Calculated properties

[r2SCAN+rVV10] AsGaSe2Te in R3m: density of states within about 0.2 eV of the Fermi level = 0.113 states/eV per atom
[DFT-LDA] RuCo in No. 6, biaxially strained by +1.5% in the (001) plane: density of states within about 0.2 eV of the Fermi level = 1.436 states/eV per atom, spin polarisation near the Fermi level = -5.59 %, largest spin moment on one atom = 1.249 μB
[SCAN] In3AlNSb3 in Pmm2, +1% biaxial strain in the (001) plane: density of states within about 0.2 eV of the Fermi level = 0.150 states/eV per atom
[DFT-LDA] HfTaNb2N4 in No. 156: density of states within about 0.2 eV of the Fermi level = 0.179 states/eV per atom
[DFT-LDA] YRe2SiC in Cmcm: density of states within about 0.2 eV of the Fermi level = 0.431 states/eV per atom
[GGA-PBEsol] Ag2Se in Cmce: density of states within about 0.2 eV of the Fermi level = 0.087 states/eV per atom
[DFT-LDA] AlB3N3As in No. 156, at p = 2 GPa: density of states within about 0.2 eV of the Fermi level = 0.222 states/eV per atom
[RPBE] HfZr2N3 in P-3m1: density of states within about 0.2 eV of the Fermi level = 0.295 states/eV per atom
[GGA-PBE] TiCo2Al in No. 123, ε_[001] = -1.5%, uniaxial: density of states within about 0.2 eV of the Fermi level = 0.536 states/eV per atom, mean Fermi velocity = 2.985 10⁵ m/s, spin polarisation near the Fermi level = 28.92 %, largest spin moment on one atom = 0.507 μB [measured: unstrained TiCo2Al (Fm-3m): ordered moment 0.35 μB (for Co)]
[revTPSS] NbTi5C2N2 in C2: density of states within about 0.2 eV of the Fermi level = 0.605 states/eV per atom
[DFT-LDA] Heusler MnFe2Al in Fm-3m, +2.4% uniaxial strain along [110] (remark: not the ground state; doubtful): density of states within about 0.2 eV of the Fermi level = 0.657 states/eV per atom, spin polarisation near the Fermi level = 84.87 %
[r²SCAN] MoTaSe4 in No. 187: density of states within about 0.2 eV of the Fermi level = 0.413 states/eV per atom
[r²SCAN] Ru, at p = 2 GPa: density of states within about 0.2 eV of the Fermi level = 0.753 states/eV per atom, mean Fermi velocity = 6.906 10⁵ m/s
[GGA-PBEsol] nickeline (NiAs) in No. 194: density of states within about 0.2 eV of the Fermi level = 0.560 states/eV per atom, mean Fermi velocity = 5.461 10⁵ m/s
[GGA-PBEsol] CsInCl3 in No. 194: density of states within about 0.2 eV of the Fermi level = 0.807 states/eV per atom
[GGA-PBE] MnFe2Pt in Pmm2, -1.5% uniaxial strain along [010]: density of states within about 0.2 eV of the Fermi level = 0.844 states/eV per atom, spin polarisation near the Fermi level = -18.13 %, largest spin moment on one atom = 3.357 μB, energy relative to the unstrained cell = 0.450 meV/atom, uniaxial stress, positive in tension = -0.672 GPa
[DFT-LDA] ordered GaP0.5Sb0.5 in No. 160: density of states within about 0.2 eV of the Fermi level = 0.044 states/eV per atom
[PBE+D3(BJ)] Sn3CuO4 in No. 99: density of states within about 0.2 eV of the Fermi level = 0.220 states/eV per atom, spin polarisation near the Fermi level = -0.07 %, largest spin moment on one atom = 0.449 μB
[r²SCAN] YPt2CdP in No. 129, at the lattice parameters of YPt2InP: density of states within about 0.2 eV of the Fermi level = 0.450 states/eV per atom
[vdW-DF-C09] In2GaS4 in No. 156: density of states within about 0.2 eV of the Fermi level = 0.441 states/eV per atom
[GGA-PBEsol] B2 CdAg: density of states within about 0.2 eV of the Fermi level = 0.250 states/eV per atom, mean Fermi velocity = 14.60 10⁵ m/s, shear modulus (Hill average) = 21.16 GPa, Young's modulus (Hill average) = 59.21 GPa, elastic constant C11 = 101.7 GPa, elastic constant C12 = 96.20 GPa
[r²SCAN] TaZn2 in No. 227: density of states within about 0.2 eV of the Fermi level = 0.363 states/eV per atom
[GGA-PBE] PtRu3SiGe3 in No. 6: density of states within about 0.2 eV of the Fermi level = 0.483 states/eV per atom
[GGA-PBE] V2N in No. 141, +2.25% shear deformation between [110] and [001]: density of states within about 0.2 eV of the Fermi level = 0.882 states/eV per atom
[GGA-PBEsol] TiNb4C2N3 in No. 166, at p = 7.5 GPa: density of states within about 0.2 eV of the Fermi level = 0.382 states/eV per atom
[r2SCAN+rVV10] ZnSnBi2 in R3m: density of states within about 0.2 eV of the Fermi level = 0.131 states/eV per atom
[WC] YPtAl in P-62m (remark: doubtful): density of states within about 0.2 eV of the Fermi level = 0.725 states/eV per atom
[WC] ordered Ba0.5Ca0.5NbO3 in No. 123, biaxially strained by -2% in the (001) plane: density of states within about 0.2 eV of the Fermi level = 0.239 states/eV per atom
[vdW-DF-C09] Co2NiAg in No. 160: density of states within about 0.2 eV of the Fermi level = 0.944 states/eV per atom, mean Fermi velocity = 3.177 10⁵ m/s, spin polarisation near the Fermi level = -63.96 %, largest spin moment on one atom = 1.652 μB
[r²SCAN] MnZnOTe in P3m1, +2% biaxial strain in the (0001) plane: density of states within about 0.2 eV of the Fermi level = 0.036 states/eV per atom, spin polarisation near the Fermi level = 61.62 %, largest spin moment on one atom = 4.538 μB
[WC] B2 NiAl, ε_[110] = -2%, uniaxial: density of states within about 0.2 eV of the Fermi level = 0.420 states/eV per atom, mean Fermi velocity = 6.948 10⁵ m/s
[DFT-LDA] Mo3SiC4 in No. 215: density of states within about 0.2 eV of the Fermi level = 0.684 states/eV per atom